Calculated properties

At the HSEsol level, Nb4Mo (I4/m) shows a calculated band gap of 0.00 eV.
According to r2SCAN-L, In2AlNSb2 (P3m1) (at 6 GPa) has a calculated band gap of 0.00 eV.
According to r2SCAN+rVV10, TaNbO2Br4I2 (Cm) (+1.6% uniaxial strain along [001], other dimensions held) has a calculated band gap of 1.15 eV.
According to rVV10, HfZr2S5Se (P3m1) has a calculated band gap of 0.48 eV.
According to DFT-HSE06, LaNi2Ge (R-3m) has a calculated band gap of 0.00 eV.
According to revTPSS, YMoN3 (P21/m) has a calculated band gap of 1.34 eV.
According to r2SCAN+rVV10, Y4HfRu (P4/mmm) (lattice fixed to that of Sc4HfRu) has a calculated band gap of 0.00 eV.
According to DFT-HSE06, pyrite-type CdO2 has a calculated band gap of 3.16 eV.
According to rSCAN, TiMo2Cr (P4/mmm) has a calculated band gap of 0.00 eV.
At the vdW-DF level, TaS2 (R-3m) shows a calculated band gap of 0.00 eV.
According to DFT (LDA), ordered Zr0.5Ti0.5C (P-3m1) has a calculated band gap of 0.00 eV.
At the DFT-PBEsol level, Cu2TlAlTe4 (I-42m) shows a calculated band gap of 0.00 eV.
At the MS-B86bl level, YCo (P21/m) shows a calculated band gap of 0.00 eV.
According to DFT-HSE06, TiNbRh4Al2 (Pmm2) has a calculated band gap of 0.00 eV.
According to r2SCAN+D3(BJ), ordered MoS0.5SeTe0.5 (Pm) (ε_biax = +2% in the (001) plane) has a calculated band gap of 0.64 eV.
According to GW (G0W0 from r2SCAN), Tl2PtBr5Cl (I4mm) has a calculated band gap of 2.88 eV.
According to B3PW91, Na4BaBi2 (R-3m) has a calculated band gap of 0.90 eV.
At the DD-r2SCANH+SOC level, CsAgF2 (R-3m) (lattice fixed to that of RbAgF2) shows a calculated band gap of 6.61 eV.
At the DFT-PBEsol level, TiS2 (Pbca) shows a calculated band gap of 0.17 eV. Experimentally, TiS2 (P-3m1) has a band gap of 0.3 eV (give or take 0.1, an indirect gap, at an unstated temperature, by angle-resolved photoemission, on a nearly stoichiometric sample).
According to DFT-HSE06, GeClBr (Pnma) has a calculated band gap of 3.61 eV.
At the DFT-HSE06 level, gamma-CuI (F-43m) shows a calculated band gap of 2.74 eV. Experimentally, it has a band gap of 2.95 eV (sphalerite, 298 K, direct).
At the DFT-HSE06 level, AgCuGa2S2Te2 (C2) (lattice fixed to that of AgCuIn2S2Te2) shows a calculated band gap of 0.97 eV.
According to HSE12s, CaIr2O6 (P-31m) has a calculated band gap of 0.00 eV.
At the DFT-PBEsol level, Nb2AuC (R-3m) shows a calculated band gap of 0.00 eV.